1. MnGeBO5 [P21/m]: r2SCAN+U mean atomic volume 9.5 Å³ per atom
2. Ta3FeN6 [Ia-3]: r2SCAN mean atomic volume 11.4 Å³ per atom
3. CaZr5C3 [P21/m]: r2SCAN mean atomic volume 18.8 Å³ per atom
4. WTl2O6 [P321]: B3LYP mean atomic volume 13.7 Å³ per atom
5. Nb2Mn2Si [C2/m]: r2SCAN mean atomic volume 14.4 Å³ per atom
6. Sn5Zr3Ba4O20 [R-3m]: r2SCAN mean atomic volume 13.8 Å³ per atom
7. Cu3SF [Pbcm]: HSE06+D3 mean atomic volume 13.2 Å³ per atom
8. delafossite CuGaO2 [R-3m]: r2SCAN+U+rVV10 mean atomic volume 10.8 Å³ per atom; vs experiment: volume = 11.32 Å³/atom (diffraction)
9. ZnNaAs [P4/nmm]: r2SCAN mean atomic volume 20.2 Å³ per atom
10. ZrScCoO5 [P21/c]: r2SCAN+U mean atomic volume 10.7 Å³ per atom
11. Ba3CS [C2]: r2SCAN mean atomic volume 40.4 Å³ per atom
12. AlBe4Mn [P-6m2]: r2SCAN mean atomic volume 9.5 Å³ per atom
13. BiTlTeSe [R-3m]: r2SCAN+rVV10 mean atomic volume 32.0 Å³ per atom
14. RhMnCuO4 [Imma]: r2SCAN+rVV10 mean atomic volume 10.4 Å³ per atom
15. PtCoBaO4 [Pmc21]: r2SCAN+U mean atomic volume 12.8 Å³ per atom
16. Al2ZnGeSe6 [Fdd2]: r2SCAN+rVV10 mean atomic volume 24.6 Å³ per atom